| Compound | Space group | System | Theory | Remark | Result | lab value |
|---|---|---|---|---|---|---|
| SrSi2-type BaSi₂ | - | - | N12 | doubtful: the k-points may have missed a band edge, or a crossing of bands | calculated gap between filled and empty levels 0.130 eV | - |
| InAt₃ | C2/m | - | PET-MAD-S 1.6+D3(BJ) (machine-learned potential) | without LO-TO splitting | top optical phonon 147 cm-1 | - |
| Ni₃Pt(101̄0) surface | R3̄m | 5.3 Å thick film | r2SCAN+rVV10 | - | work function 4.8 eV | - |
| β-MgMoO4 | C2/m | Mn substituting for Mg (site 2 of 2), 1 in 8 | DD-RSH-CAM | - | calculated widest gap near the Fermi level 6.852 eV; calculated gap between filled and empty levels 6.852 eV; net spin moment of the cell 5 μB; largest spin moment on one atom 4.481 μB | undoped MgMoO4 (C2/m): band gap = 4.97 eV (single crystal, optical absorption edge) |